crystal & space group & system & measured & functional & remark & calculated band gap [eV] \\
\hline
Sn3Ge3N8 & C2 & -0.5% uniaxial strain along [100] & - & r²SCAN & - & 0.99 \\
rutile hafnium(IV) oxide & P4$_{2}$/mnm & - & HfO2 (P21/c): band gap = 5.9 eV & GGA-PBEsol & - & 3.85 \\
platinum monogermanide (PtGe) & P2$_{1}$3 & - & PtGe (phase not stated): band gap = 0 eV (a metal, no gap) & r²SCAN & - & 0.00 \\
Te$_{2}$Se$_{7}$ & P1 & at 1 GPa & - & PBE+D3 & doubtful: the gap is so narrow that the bands may be crossed or inverted & 0.13 \\
cubic MoC & Fm-3m & - & band gap = 0 eV (NaCl type, a metal, no gap) & optB86b-vdW & - & 0.00 \\
InVLu & Fmm2 & -1.5% biaxial strain in the (010) plane & - & GGA-PBEsol & - & 0.00 \\
MoNbSSe$_{3}$ & P3m1 & +2% uniaxial strain along [1-100] & - & PBE+D3(BJ) & - & 0.00 \\
ordered In$_{0.25}$Ga$_{0.75}$Se$_{0.25}$S$_{0.75}$ & P3m1 & - & - & LDA (VWN) & - & 0.88 \\
zinc-blende GaSb & F-43m & +1.5% uniaxial strain along [110] & unstrained GaSb (zincblende, F-43m): band gap = 0.73 eV (300 K) & GGA-PBE & - & 0.00 \\
ordered KTa$_{0.5}$Nb$_{0.5}$O$_{3}$ & Fm$\bar{3}$m & - & KTa0.5Nb0.5O3 (alloy): band gap = 3.6 eV & GW (G0W0 from PBE) & - & 2.74 \\
cubic barium zirconium oxide & - & on the lattice of SrZrO3 & unstrained BaZrO3 (perovskite, Pm-3m): band gap = 5.0 eV (powder, optical spectroscopy) & GGA-PBE & - & 3.22 \\
vanadium(III) nitride (VN) & P4/nmm & at 8 GPa & VN (NaCl type, Fm-3m) at ambient pressure: band gap = 0 eV (a metal, no gap) & vdW-DF-cx & - & 0.00 \\
ordered Na$_{0.5}$Li$_{0.5}$AsSe$_{2}$ & Cm & +2% uniaxial strain along [010] & - & HSE & - & 0.85 \\
CuKH$_{2}$Te$_{2}$ & Pm & on the lattice of KNaH2Te2 & - & r2SCANh & - & 1.95 \\
zinc-blende ZnS & F-43m & +2.4% biaxial strain in the (001) plane, other dimensions held & unstrained ZnS (F-43m): band gap = 3.7 eV (295 K, optical transmission) & r²SCAN & - & 2.25 \\
aluminum orthoarsenate (AlAsO$_{4}$) & I$\bar{4}$ & - & - & optB86b-vdW+U & - & 4.32 \\